Calculated properties

Co5Cu (P-6m2), +3% biaxial strain in the (0001) plane; DFT-PBEsol; net magnetic moment: 1.4 μB/atom
VSn2S5Se (P3m1); rev-vdW-DF2; net magnetic moment: 0.1 μB/atom
RuCo5 (P2/m), +0.5% uniaxial strain along [010]; DFT-PBE; net magnetic moment: 1.4 μB/atom
Mn4CoPtNi2 (P4mm); DFT-PBE; net magnetic moment: 2.2 μB/atom
L21 MnNi2Al; DFT (LDA); net magnetic moment: 0.9 μB/atom
NiAs-type manganese monoantimonide (P63/mmc), spins ferromagnetic; MS2; net magnetic moment: 1.7 μB/atom; vs experiment: MnSb (P63/mmc): saturation moment per atom 1.76 μB (0 K)
Li2FeTe2 (P-4m2); rSCAN (remark: not the ground state); net magnetic moment: 0.8 μB/atom
trimanganese tellurate (R3); DFT-PBE; net magnetic moment: 0.5 μB/atom
cubic potassium trifluoromanganate, spins alternating (001) planes; DFT-PBEsol; net magnetic moment: 0.0 μB/atom
LuTbTe2 (R-3m); DFT-PBEsol; net magnetic moment: 1.4 μB/atom
PtFe6Ge2O9 (I-42m); DFT-r2SCAN; net magnetic moment: 0.0 μB/atom
LuRu5 (P6/mmm); DFT-r2SCAN; net magnetic moment: 0.8 μB/atom
RuCoNi2 (Cc), +2.4% uniaxial strain along [100], other dimensions held; DFT-PBE; net magnetic moment: 0.8 μB/atom
alpha-manganous sulfate, spins alternating (001) planes; mBJ; net magnetic moment: 0.0 μB/atom
KMn3NbO9 (Pmn21); PBE+U; net magnetic moment: 0.6 μB/atom
FeRhNiAl (Pmmm); DFT-PBE; net magnetic moment: 0.9 μB/atom
bismuth iron oxide (R3c), +2% biaxial strain in the (10-10) plane, other dimensions held; HSEsol; net magnetic moment: 1.0 μB/atom; vs experiment: BiFeO3 (perovskite): saturation moment per atom 0.01 μB (in a saturating field, 5 K, weak ferromagnetism of canted antiferromagnet, epitaxial film, SQUID magnetometry)
Mn2Co3Pd3 (P-4m2), on the lattice of Mn2Co3Ni3; revTPSS; net magnetic moment: 1.2 μB/atom
iron dibromide, free-standing 2D crystal; optB88-vdW; net magnetic moment: 1.3 μB/atom
hexagonal gadolinium sesquioxide, +0.8% uniaxial strain along [0001]; DFT-r2SCAN; net magnetic moment: 2.8 μB/atom
TaMnP (P4/nmm), on the lattice of VMnP; DFT-PBE; net magnetic moment: 0.3 μB/atom
EuPbS2 (R-3m); PBEsol+U; net magnetic moment: 1.8 μB/atom
PtNiCu2 (Cm); DFT-PBEsol (remark: doubtful); net magnetic moment: 0.1 μB/atom
SmPd2Ga2 (I4/mmm); DFT-r2SCAN; net magnetic moment: 1.2 μB/atom
BaSrNiF6 (Aea2); PBE+U; net magnetic moment: 0.2 μB/atom
MgCoO2 (R3m); PBE+U (remark: not the ground state); net magnetic moment: 0.8 μB/atom
MnAuSb (F-43m); revPBE (remark: not the ground state); net magnetic moment: 1.6 μB/atom
WNb2CrN4 (P-3m1); DFT-PBE (remark: not the ground state); net magnetic moment: 0.1 μB/atom
NiZn5O6 (P3m1); DFT (LDA); net magnetic moment: 0.2 μB/atom
Ti5Cr2N7 (C2/m), C2/m order with 33% unlike pairs; DFT-PBE; net magnetic moment: 0.3 μB/atom
Li3CuF6 (Pna21); DFT-HSE06; net magnetic moment: 0.2 μB/atom
Y2Mn2O7 (Fd-3m), -0.75% biaxial strain in the (001) plane; DFT-PBEsol; net magnetic moment: 0.5 μB/atom; vs experiment: unstrained Y2Mn2O7 (Fd-3m): saturation moment per atom 0.4818 μB (powder, 5 K, magnetization versus field)